In2Ga3AlP6 in P3m1 by PBEsol → calculated largest eigenvalue gap in the neighborhood of the Fermi level 0.654 eV, calculated E_LUMO − E_HOMO 0.654 eV
SnSiC2 in P-4m2, neutral Sn-on-Si antisite, 32-atom cell by PBE → calculated largest eigenvalue gap in the neighborhood of the Fermi level 1.225 eV, calculated E_LUMO − E_HOMO 1.225 eV
Na2Zn2O3 in P21/c by HSE06@PBE → calculated largest eigenvalue gap in the neighborhood of the Fermi level 2.807 eV, calculated E_LUMO − E_HOMO 2.807 eV
CuInGeSe4 in I-4, neutral copper-on-indium antisite, supercell of 35 atoms by SCAN → calculated largest eigenvalue gap in the neighborhood of the Fermi level 0.959 eV, calculated E_LUMO − E_HOMO 0.000 eV [measured: undoped CuInGeSe4 (tetragonal): band gap 1.26 eV]
LuNbO4 in P2/c, neutral Nb vacancy, 24-atom cell by PBEsol → calculated largest eigenvalue gap in the neighborhood of the Fermi level 2.479 eV, calculated E_LUMO − E_HOMO 0.000 eV
Na2PdC2 in P-3m1, calcium dopant on a sodium site, -1.2% biaxial strain in the (0001) plane (indexed on the ordered cell), 1 in 12 by PBEsol → calculated largest eigenvalue gap in the neighborhood of the Fermi level 0.723 eV, calculated E_LUMO − E_HOMO 0.000 eV [measured: undoped Na2PdC2 (P-3m1): smallest direct gap 2.09 eV (powder, diffuse reflectance)]
ordered Si0.25Ge0.75S2 in C2, neutral sulfur vacancy (site 1 of 4), supercell of 24 atoms by optB86b-vdW → calculated largest eigenvalue gap in the neighborhood of the Fermi level 1.044 eV, calculated E_LUMO − E_HOMO 1.044 eV
willemite-II Si3N4 by PBEsol → calculated largest eigenvalue gap in the neighborhood of the Fermi level 3.998 eV, calculated E_LUMO − E_HOMO 3.998 eV [measured: Si3N4 (amorphous): band gap 5.0 eV (stoichiometric)]